Simulation summary

| compound | space group | theory | volume [A^3/atom] | experiment |
|---|---|---|---|---|
| ZnMn₂P₂ | P4̄m2, tetragonal | r²SCAN | 18.0 | - |
| BaSiB₂O₆ | P2₁, monoclinic | r²SCAN | 10.4 | - |
| full-Heusler SnHgBa₂ | - | r²SCAN | 37.6 | - |
| SbOF | Pca21 | r²SCAN | 16.5 | SbOF (Pnma): volume = 16.62 Å³/atom (diffraction) |
| Fe₂Ca₃Si₃O₁₂ | Ia3̄d, cubic | r²SCAN | 10.9 | volume = 10.96 Å³/atom (diffraction) |
| Fe₂Mn₃Li₂O₁₀ | Cm, monoclinic | r2SCAN+U | 9.9 | - |
| Mn₂LiBr₆ | P1, triclinic | r2SCAN+rVV10 | 25.5 | - |
| YTe₃ (yttrium tritelluride) | Cmcm, orthorhombic | rev-vdW-DF2 | 29.9 | - |
| Li₂CuCl₄ (Kochi's catalyst) | C2/m, monoclinic | r2SCAN+rVV10 | 18.5 | - |
| WZnTeO₆ | I222, orthorhombic | r²SCAN | 14.8 | - |
| GdRbCl₄ | P1̄, triclinic | r²SCAN | 29.6 | - |
| Sn₂InCuLi₃ | R3m, rhombohedral | r²SCAN | 19.8 | - |